Simulation summary

CaF2-type platinum dialuminide(311) surface, d$_{slab}$ = 10.7 Å by HSE (remark: doubtful: it includes the strain energy of another functional's geometry) => surface energy per unit area 1.8 J m⁻²
rhombohedral Cs$_{2}$Cu$_{3}$SnF$_{12}$ (space group No. 166) by r²SCAN+D3(BJ) (remark: not the ground state) => maximum site-projected spin moment 0.798 Bohr magnetons; vs experimental value: Cs2Cu3SnF12 (monoclinic low-temperature phase, P21/c): ordered moment 0.52 μB (for Cu, 10 K, neutron powder diffraction)
BeCd2SeTe2 (space group Imm2), (100) surface, 8.4 Å film by GGA-PBEsol => surface energy per unit area 0.2 J m⁻²
hexagonal MnFeAs(10$\bar{1}$0) surface (space group No. 189), d$_{slab}$ = 10.7 Å by r²SCAN+rVV10 => work function Φ 4.4 eV
orthorhombic BaCuAuP$_{4}$ (space group No. 43) by r²SCAN-L (remark: doubtful: it includes the strain energy of another functional's geometry) => ΔE$_{mix}$ vs. Fddd BaAu$_{2}$P$_{4}$ and Fddd BaCu$_{2}$P$_{4}$ -0.522 meV atom⁻¹
MgIn2 (space group C2/c), (001) surface, 13.7 Å film by r²SCAN => average nearest-neighbor distance 3.170 Å, film thickness t from the outermost nuclear positions 11.78 Å, minimum atomic pair distance r$_{min}$ 3.133 Å
orthorhombic gallium(II) oxide (GaO) (space group No. 71), (010) face, d$_{slab}$ = 9.9 Å by OFR2 (remark: doubtful: it includes the strain energy of another functional's geometry) => surface energy per unit area 0.6 J m⁻²
Sr4PSbICl (space group P2/m) by SCAN (remark: doubtful: it includes the strain energy of another functional's geometry) => ΔE$_{mix}$ vs. P2/m Sr$_{4}$PSbI$_{2}$ and P2/m Sr$_{4}$PSbCl$_{2}$ 33.92 meV atom⁻¹
tetragonal ScPt$_{2}$Ag (space group No. 139), neutral vacancy on the scandium sublattice (V$_{\mathrm{Sc}}$), simulation box of 32 atoms by r²SCAN => DOS within ~0.4 eV of E$_{F}$ 0.341 states/eV per atom
rock-salt scandium monosulphide (space group No. 225), substitutional lanthanum on the scandium site (La$_{\mathrm{Sc}}$), 1 out of 16 by r²SCAN+D3(BJ)-ATM => DOS within ~0.4 eV of E$_{F}$ 0.544 states/eV per atom
r-TiAl$_{2}$(001) surface, d$_{slab}$ = 12.1 Å by GGA-PBEsol => surface energy per unit area 1.8 J m⁻²
orthorhombic LuGaO$_{3}$(001) surface, d$_{slab}$ = 10.3 Å by HSE12s+SOC => ionisation energy 7.4 eV
tetragonal Sc$_{5}$IrIn$_{4}$(110) surface (space group No. 123), d$_{slab}$ = 6.7 Å by r²SCAN (remark: doubtful: a missing or small moment may come from starting with too little spin, or none) => maximum site-projected spin moment 0.205 Bohr magnetons
cubic ZrZn$_{3}$ (space group No. 221), substitutional scandium on the zirconium site (Sc$_{\mathrm{Zr}}$), 1 out of 8 by MACE-MPA-0 (machine-learned potential) => substitutional energy 0.1 eV
monoclinic Pt$_{2}$Ni$_{8}$Ga (space group No. 12) by PBEsol+DMFT => maximum dynamically screened moment of a d shell in the paramagnetic state 0.277 Bohr magnetons, maximum instantaneous local moment of a d shell 1.041 Bohr magnetons, quasiparticle mass enhancement 1.886
tetragonal V$_{2}$Sn(101) surface (space group No. 139), d$_{slab}$ = 6.1 Å by DFT-LDA => calculated band gap 0.0 eV
HfTiN (space group P3m1), (11-20) surface, 9.3 Å film by GGA-PBEsol => work function Φ 3.2 eV
triclinic LiInF$_{3}$(010) surface (space group No. 2), d$_{slab}$ = 9.5 Å by HISS+SOC (remark: doubtful) => work function Φ 5.6 eV
HgAl2Po4 (space group I-4), Te substituting for Po, 1 in 20 by DD-r²SCANH => calculated maximum bandgap in the neighbourhood of the Fermi energy 1.055 eV, calculated occupied-unoccupied gap 1.055 eV
monoclinic CrPd$_{3}$Au(110) surface (space group No. 15), d$_{slab}$ = 8.6 Å by r²SCAN (remark: not the ground state) => surface energy per unit area 1.5 J m⁻²
tetragonal Hf$_{2}$PdAg$_{3}$ (space group No. 99), substitutional gold on the palladium site (Au$_{\mathrm{Pd}}$), 1 out of 4 by PET-OMat-S (machine-learned potential) => substitutional energy 0.5 eV
tetragonal Ta$_{5}$W$_{3}$ (space group No. 123), substitutional lead on the tantalum site (Pb$_{\mathrm{Ta}}$) (site 3 of 3), 1 out of 20 by DFT-LDA => DOS within ~0.4 eV of E$_{F}$ 0.857 states/eV per atom
Mg3Zn8Ga (space group Cm), neutral Mg vacancy (next to 1 Ga, 3 Mg and 12 Zn), 36-atom cell by r²SCAN => DOS within ~0.4 eV of E$_{F}$ 0.283 states/eV per atom
SbSeCl (space group P63mc), As substituting for Se, 1 in 18 by DFT-LDA (remark: doubtful: it includes the strain energy of another functional's geometry) => substitutional energy 1.3 eV
orthorhombic MgB$_{2}$C$_{2}$(001) surface (space group No. 58), d$_{slab}$ = 9.7 Å by r²SCAN => ionisation energy 5.2 eV
monoclinic RbNaZnS$_{2}$ (space group No. 15) by r²SCAN => enthalpy of formation -1.2 eV atom⁻¹
orthorhombic Rb$_{5}$Au$_{3}$O$_{2}$(100) surface (space group No. 55), d$_{slab}$ = 11.0 Å by HISS => ionisation energy 3.8 eV
KSnSb (space group P63mc) by r²SCAN => unit-cell parameter a 4.416 Å, c 13.10 Å; vs experimental value: a = 4.359, c = 13.15 Å (experimental value quoted from Lii and Haushalter)
orthorhombic Ba$_{5}$ZnIn$_{2}$ (space group No. 55) by GGA-PBEsol => lowest zone-center optical phonon frequency (negative if imaginary) 23.37 cm-1
monoclinic Ni$_{2}$PtF$_{8}$(100) surface (space group No. 12), d$_{slab}$ = 9.2 Å by r²SCAN (remark: not the ground state) => electron affinity (EA) 5.6 eV
monoclinic Sr$_{2}$AlBiO$_{6}$ (space group No. 14), neutral vacancy on the oxygen sublattice (V$_{\mathrm{O}}$) (site 3 of 3), simulation box of 40 atoms by HSE => calculated maximum bandgap in the neighbourhood of the Fermi energy 2.165 eV, calculated occupied-unoccupied gap 2.165 eV
η-AuSn$_{4}$(010) surface (space group No. 68), d$_{slab}$ = 11.7 Å by GGA-PBEsol => work function Φ 4.1 eV